At the GGA-PBEsol level, low-cristobalite AlPO4 shows a G_VRH of 28.48 GPa, a VRH Young's modulus of 46.56 GPa, a polycrystalline Poisson's ratio ν (Hill average) of -0.183, a longitudinal sound velocity v_l (polycrystalline) of 4.717 km/s, a S-wave velocity of the polycrystalline material of 3.583 km/s and an elastic-constant Debye temperature T_D of 461.3 K. When AlPO4 (α-quartz type, P3121) is measured, the shear modulus is 33.02 GPa (298 K, Hill average from single-crystal constants, ultrasonic pulse), the Poisson's ratio is 0.09 (298 K, Hill average from single-crystal constants, ultrasonic pulse), the longitudinal speed of sound is 5.29 km/s (298 K, Hill average from single-crystal constants, ultrasonic pulse), the transverse speed of sound is 3.55 km/s (298 K, Hill average from single-crystal constants, ultrasonic pulse) and the Debye temperature is 492.5 K (298 K, from elastic constants, ultrasonic pulse).
According to PET-OMat-S (machine-learned potential), Na3AgSb4Se7S (space group Cm) has a G_VRH of 15.09 GPa, a VRH Young's modulus of 35.91 GPa, a highest Gamma-point phonon wavenumber of the calculated cell of 229.1 cm^-1, an enthalpy of mixing ΔH_mix from the R3m end members Ag4Sb4Se7S and Na4Sb4Se7S of 2.970 meV atom⁻¹, a polycrystalline Poisson's ratio ν (Hill average) of 0.190 and a longitudinal sound velocity v_l (polycrystalline) of 2.822 km/s.
According to MACE-MPA-0 (machine-learned potential), HfRhSi (space group P-62m) has a G_VRH of 86.47 GPa, a VRH Young's modulus of 225.4 GPa, a single-crystal elastic constant C11 of 293.0 GPa, a single-crystal elastic constant C12 of 122.1 GPa, a single-crystal elastic constant C13 of 157.3 GPa and a single-crystal elastic constant C33 of 261.5 GPa.
According to GGA-PBE, Li2GaAlO4 (space group C2/m) has a G_VRH of 83.31 GPa and a VRH Young's modulus of 206.6 GPa.
According to MEAM (force field), L12 FeNi3 has a G_VRH of 94.71 GPa, a VRH Young's modulus of 242.6 GPa, a polycrystalline Poisson's ratio ν (Hill average) of 0.281, a longitudinal sound velocity v_l (polycrystalline) of 6.017 km/s, a S-wave velocity of the polycrystalline material of 3.322 km/s and an elastic-constant Debye temperature T_D of 492.3 K. Measurements on FeNi3 (phase not stated) find a Debye temperature of 400 K (calorimetric, approximate value, specific heat).
According to PBE+U, BaSrZrTiO6 (space group F-43m) has a G_VRH of 98.46 GPa, a VRH Young's modulus of 243.8 GPa, a highest Gamma-point phonon wavenumber of the calculated cell of 778.6 cm^-1, a polycrystalline Poisson's ratio ν (Hill average) of 0.238, a longitudinal sound velocity v_l (polycrystalline) of 7.198 km/s and a S-wave velocity of the polycrystalline material of 4.221 km/s.
According to PET-OMat-S (machine-learned potential), PbSi3Sn4 (space group Cm) has a G_VRH of 26.51 GPa, a VRH Young's modulus of 66.16 GPa, a highest Gamma-point phonon wavenumber of the calculated cell of 323.5 cm^-1 and an enthalpy of mixing ΔH_mix from the Cm end members SiSn and PbSn of 62.60 meV atom⁻¹.
According to PET-MAD-S 1.6+D3(BJ) (machine-learned potential), Sb4S3Se3 (space group P21/m) has a G_VRH of 14.17 GPa, a VRH Young's modulus of 35.56 GPa and a polycrystalline Poisson's ratio ν (Hill average) of 0.255.
According to SevenNet-l3i5 (machine-learned potential), MgZnHg2Te4 (space group I-4) has a G_VRH of 13.79 GPa, a VRH Young's modulus of 36.73 GPa, a highest Gamma-point phonon wavenumber of the calculated cell of 233.6 cm^-1 and an enthalpy of mixing ΔH_mix from the I-42m end members MgZn3Te4 and MgHg3Te4 of 3.645 meV atom⁻¹.
At the PET-OMat-S (machine-learned potential) level, Fe4SbAs3S4 (space group P1) shows a G_VRH of 100.3 GPa, a VRH Young's modulus of 246.8 GPa, a highest Gamma-point phonon wavenumber of the calculated cell of 472.4 cm^-1, an enthalpy of mixing ΔH_mix from the P21/c end members FeSbS and FeAsS of 17.30 meV atom⁻¹, a polycrystalline Poisson's ratio ν (Hill average) of 0.230 and a longitudinal sound velocity v_l (polycrystalline) of 6.675 km/s.
At the PET-OMat-S (machine-learned potential) level, Ni2GeSi (space group Pmn21) shows a G_VRH of 57.04 GPa and a VRH Young's modulus of 151.7 GPa.
According to PET-OMAD-S (machine-learned potential), Sn3Si (space group P-4m2) has a G_VRH of 20.45 GPa, a VRH Young's modulus of 53.62 GPa and an alloy formation energy referenced to the Fd-3m phases of silicon and tin of 96.58 meV atom⁻¹.
At the GGA-PBEsol level, SnSi2Ge3 (space group Imm2) shows a G_VRH of 46.86 GPa, a VRH Young's modulus of 115.2 GPa, a polycrystalline Poisson's ratio ν (Hill average) of 0.229, a Vickers hardness predicted by an empirical model of 7.077 GPa and a longitudinal sound velocity v_l (polycrystalline) of 5.369 km/s.
At the PBE+D3(BJ) level, gray As shows a G_VRH of 45.28 GPa, a VRH Young's modulus of 108.0 GPa, a single-crystal elastic constant C11 of 161.2 GPa, a single-crystal elastic constant C12 of 35.12 GPa, a single-crystal elastic constant C13 of 30.49 GPa and a single-crystal elastic constant C33 of 64.27 GPa. In the lab, As (R-3m) shows a Young's modulus of 75.8 GPa, a C11 of 130 GPa (trigonal, single crystal, 298 K), a C12 of 19.7 GPa (α-As), a C13 of 62.3 GPa (295 K, quoted from Pace et al.) and a C33 of 59.1 GPa (α-As).
According to MACE-MPA-0+D3(BJ) (machine-learned potential), Lu2O3 (space group R-3c) has a G_VRH of 81.73 GPa, a VRH Young's modulus of 210.4 GPa, a single-crystal elastic constant C11 of 301.7 GPa, a single-crystal elastic constant C12 of 142.2 GPa, a single-crystal elastic constant C13 of 99.17 GPa and a single-crystal elastic constant C33 of 225.5 GPa. As measured, Lu2O3 (Mn2O3 type, Ia-3) has a shear modulus of 69.31 GPa (polycrystal, 293 K, 96% dense, resonance). As measured, Lu2O3 (cubic, Ia-3) has a Young's modulus of 180 GPa.
At the GGA-PBEsol level, Cd2As3P (space group C2) shows a G_VRH of 22.07 GPa, a VRH Young's modulus of 57.17 GPa, a highest Gamma-point phonon wavenumber of the calculated cell of 361.7 cm^-1, an enthalpy of mixing ΔH_mix from the I4122 end members CdAs2 and CdP2 of 11.05 meV atom⁻¹, a polycrystalline Poisson's ratio ν (Hill average) of 0.295 and a longitudinal sound velocity v_l (polycrystalline) of 3.694 km/s.